GGA-PBEsol run on YCo₂B₂ (Fddd) finished: average volume per atom = 11.7 Å^3/atom; vs expt.: YCo2B2 (I4/mmm): volume = 11.84 Å³/atom (diffraction)
r2SCAN+SOC run on Ti₃Pd₄Si₄ (Immm) finished: average volume per atom = 15.0 Å^3/atom
WC run on trigonal barium silicide, +0.75% isotropic strain within the (11-20) plane finished: mean density of states in a window of roughly ±0.2 eV centred on EF = 0.267 states/eV per atom, mean Fermi speed = 5.976 10⁵ m/s
BEEF-vdW run on W₄Ag (I4/m) finished: ΔHf = 0.51 eV/atom
r²SCAN run on CsTlTcFCl₅ (P4₂mc) finished: density = 4.275 g/cm^3, mean NN distance = 2.497 Å, a-axis lattice constant = 7.166 Å, unit cell dimension c = 9.552 Å
MS-PBEl run on KMn₂S₂ (I4/mmm) (remark: doubtful) finished: magnetic moment per atom = 0.83 μB/atom
LDA run on HfZr₃Se₆Te₂ (P3m1) (remark: doubtful: it includes the strain energy of another functional's geometry) finished: ΔHf = -1.21 eV/atom
GGA-PBEsol run on Pb₂Zn₃SeTe₄ (I4mm) finished: average volume per atom = 26.8 Å^3/atom
EAM (force field) run on TiCo₇ (P-6m2) finished: bulk elastic modulus = 171 GPa
HSE06+D3 run on In4Ga2Te3Se3 (P3m1), +2.4% biaxial strain in the (0001) plane, other dimensions held finished: mean NN distance = 2.679 Å, shortest In–neighbor distance in the first coordination shell = 2.623 Å, maximum first-shell bond length around indium = 2.809 Å
GGA-PBEsol run on PuPt (R-3m) (remark: not the ground state) finished: density = 20.50 g/cm^3, mean NN distance = 2.827 Å, a-axis lattice constant = 2.827 Å, unit cell dimension c = 15.42 Å, d_min(Pt–any atom) = 2.827 Å
MACE-MPA-0 (machine-learned potential) run on cubic columbium carbide finished: Hill-averaged shear modulus GH = 176.4 GPa, VRH-averaged elastic modulus E = 450.1 GPa, C11 = 663.6 GPa, C12 = 170.2 GPa, C44 = 140.6 GPa, ν_VRH = 0.276; vs expt.: shear modulus = 198 GPa (room-temperature experiment of Brown et al. 1966), Young's modulus = 580 GPa, C11 = 620 GPa (rock salt, single crystal), C12 = 200 GPa (rock salt, single crystal), C44 = 150 GPa (rock salt, single crystal), Poisson's ratio = 0.22 (experiment of Brown et al. 1966)
r²SCAN run on Fe3Sn (P63/mmc), +1% biaxial strain in the (10-10) plane finished: average volume per atom = 14.3 Å^3/atom; vs expt.: unstrained Fe3Sn (P63/mmc): volume = 13.98 Å³/atom (diffraction)
HSE06+D3 run on C₂₀H₁₆Br₂ (P-1), +1.6% (001) biaxial strain, out-of-plane dimension fixed finished: calculated minimum vertical band gap = 4.371 eV, strain-induced change in total energy = -0.004 meV atom⁻¹, half-trace of the in-plane stress tensor (compression negative) = 0.299 GPa
vdW-DF2 run on LiBiS (P2₁/m) finished: Hill-averaged shear modulus GH = 12.07 GPa, VRH-averaged elastic modulus E = 30.61 GPa, ν_VRH = 0.268, longitudinal sound velocity vl (polycrystalline) = 2.760 km s⁻¹, transverse wave speed cT in a polycrystalline solid = 1.554 km s⁻¹, θD from elastic constants = 170.6 K
GGA-PBEsol run on Fe₄CoNi₂ (Fmm2), +3% isotropic strain within the (001) plane finished: magnetic moment per atom = 1.87 μB/atom
rev-vdW-DF2 run on PbAs₂S₄ (R-3m) finished: min. optical phonon freq. at Γ (imag. as negative) = 40.62 1/cm
MACE-MPA-0 (machine-learned potential) run on Sc₂GeO₂ (I4/mmm) finished: bulk elastic modulus = 58 GPa
HSE06 run on MgCdZn₄Te₆ (Cm) finished: calculated minimum vertical band gap = 2.187 eV
GGA-PBEsol run on Na2HfF6 (Immm) finished: bulk elastic modulus = 55 GPa
PET-OMAD-S (machine-learned potential) run on Ag2Cu4Al (Imm2) finished: Hill-averaged shear modulus GH = 34.76 GPa, VRH-averaged elastic modulus E = 95.74 GPa, ν_VRH = 0.377, longitudinal sound velocity vl (polycrystalline) = 4.467 km s⁻¹, transverse wave speed cT in a polycrystalline solid = 1.984 km s⁻¹, θD from elastic constants = 281.0 K
SCAN+rVV10 run on CO2 (P42/mnm) finished: average volume per atom = 12.9 Å^3/atom; vs expt.: CO2 (Pa-3): volume = 14.82 Å³/atom (150 K, diffraction)
HSE06 run on Pt₇Cu (Fm-3m), pressure: 10 GPa finished: mean density of states in a window of roughly ±0.2 eV centred on EF = 0.670 states/eV per atom
PET-OMat-S (machine-learned potential) run on Mo2Sb3 (R-3c) finished: ΔHf = 0.20 eV/atom
GGA-PBEsol run on HfTiAsSb (P3m1), P3m1 order with 38% unlike pairs finished: calculated band gap = 0.00 eV
r²SCAN run on CuGeO₃ (copper metagermanate) (R3c) finished: R at 589 nm = 17.30 %, refractive index at 589 nm = 2.277, imaginary part of the refractive index at 589 nm = 0.524, refractive index at 193 nm = 1.908, imaginary part of the refractive index at 193 nm = 0.512
HSE06+D3(BJ) run on TaSn3S2Se6 (P3m1) finished: calculated band gap = 0.00 eV
HSE06+D3(BJ) run on C4H11NO2Te (Pmn21) finished: calculated minimum vertical band gap = 4.046 eV, directional harmonic mean hole mass ⟨1/mh*⟩⁻¹ = 1.464 m0
r²SCAN run on TiAgCuAl (F-43m) finished: density = 6.822 g/cm^3, mean NN distance = 2.690 Å, a-axis lattice constant = 6.213 Å, average of the 8 shortest interatomic distances from the Ti site = 2.690 Å
r²SCAN run on UCr₂ (Imma) (remark: doubtful: the reference from which the result counts may be unsound) finished: ΔHf = 0.44 eV/atom
r²SCAN run on Ba₂Bi₂S₇ (Imma) finished: mean density of states in a window of roughly ±0.4 eV centred on EF = 0.317 states/eV per atom
OFR2 run on NiCu₃ (Pmm2) finished: average volume per atom = 11.1 Å^3/atom